DFT-PBEsol gives triclinic Li7Nb12O24 in P-1 a V/N of 10.8 Å^3/atom.
DFT-HSE06 predicts that monoclinic SnPtS4 in P2/c has a V/N of 22.0 Å^3/atom.
rev-vdW-DF2 gives monoclinic WOCl2 in C2/m (at a pressure of 1.5 GPa) a V/N of 18.2 Å^3/atom.
DFT-r2SCAN gives hexagonal CoIr3Ge2 in P-6m2 (at a pressure of 2 GPa) a V/N of 13.6 Å^3/atom.
DFT-HSE06 predicts that tetragonal SrC4O4 in I4_1/amd has a V/N of 15.2 Å^3/atom.
PET-OMAD-S+D3(BJ) (machine-learned potential) gives tetragonal Li4Cl2IBr in I-4 a V/N of 22.5 Å^3/atom.
DFT-PBEsol gives monoclinic PtNiSi2 in Pm ((001) biaxial strain, ε = -0.8%) a V/N of 13.3 Å^3/atom.
DFT-PBEsol predicts that cubic LaAlO3 in Pm-3m has a V/N of 10.7 Å^3/atom. As measured, it has a volume of 11.08 Å³/atom (diffraction).
DFT-HSE06 predicts that tetragonal ScSb2O4Cl in P4/mmm has a V/N of 14.6 Å^3/atom.
DFT-PBEsol predicts that cubic TiCo5 in F-43m has a V/N of 11.3 Å^3/atom.
DFT-r2SCAN gives hexagonal GaAl2C in P6_3/mmc a V/N of 13.3 Å^3/atom.
DFT-PBEsol gives wolframite InTaO4 in P2/c a V/N of 12.1 Å^3/atom. Experimentally, it has a volume of 11.98 Å³/atom (diffraction).
r2SCAN+D3(BJ) gives triclinic C7H3ClN2O2 in P-1 a V/N of 12.2 Å^3/atom. Experimentally, it has a volume of 12.91 Å³/atom (294 K, diffraction).
DFT-PBEsol gives TiTaMn4 in P-3m1 a V/N of 12.4 Å^3/atom.
DFT-HSE06 predicts that tetragonal ZrNbPt12Sb2 in I4/mmm has a V/N of 16.2 Å^3/atom.
DFT (LDA) gives tetragonal Ti3NbCu2 in P4/mmm a V/N of 14.4 Å^3/atom.
DFT-PBEsol predicts that monoclinic In4Bi in C2/m has a V/N of 27.0 Å^3/atom.
AM05 predicts that cubic VHg in Pm-3m (remark: not the ground state; doubtful) has a V/N of 16.6 Å^3/atom.
DFT-r2SCAN gives tetragonal RbSbV2O6 in I-42m (at a pressure of 6 GPa) a V/N of 11.1 Å^3/atom.
DFT-PBEsol gives Ca2RuTaO6 in C2/m a V/N of 11.7 Å^3/atom.
DFT-PBEsol gives MnZnF4 in P1 (remark: not the ground state) a V/N of 12.1 Å^3/atom.
DFT-PBEsol gives Ca5PdAg4 in P4/mmm (-0.5% uniaxial strain along [100]) a V/N of 23.4 Å^3/atom.
MEAM (force field) predicts that MoPd in Pmma (remark: doubtful: it relaxed to a cell whose proportions differ from the given one's by over 8%) has a V/N of 15.0 Å^3/atom.
DFT-PBEsol predicts that monoclinic Co4Ni3Cu in P2/m (under uniaxial strain of -1% in the [010] direction) has a V/N of 10.4 Å^3/atom.
MACE-MPA-0 (machine-learned potential) predicts that NaSrTiNbO6 in F-43m has a V/N of 12.6 Å^3/atom.
vdW-DF-cx gives tetragonal HfV2N in P4/nmm a V/N of 12.7 Å^3/atom.
DFT-PBEsol gives tetragonal MnFe2Ni in P4/mmm (remark: doubtful) a V/N of 10.5 Å^3/atom.
DFT-PBEsol predicts that Sc3S2 in R-3m (-4.5% biaxial strain in the (10-10) plane) has a V/N of 18.0 Å^3/atom.
rSCAN predicts that SC16 GaAs (under uniaxial strain of -1.5% in the [111] direction) has a V/N of 21.0 Å^3/atom. Experiment gives unstrained GaAs (F-43m) a volume of 22.59 Å³/atom (diffraction).
r2SCAN+D4 gives hexagonal SbCl5 in P6_3/mmc a V/N of 31.1 Å^3/atom. When SbCl5 (P63/mmc) is measured, the volume is 32.43 Å³/atom (diffraction).
rVV10 gives monoclinic C8H2Br4O4 in C2/m a V/N of 15.7 Å^3/atom. As measured, it has a volume of 16.09 Å³/atom (293 K, diffraction).
HSE12 gives tetragonal TaMnPd6 in P4/mmm (at a pressure of 10 GPa) a V/N of 14.4 Å^3/atom.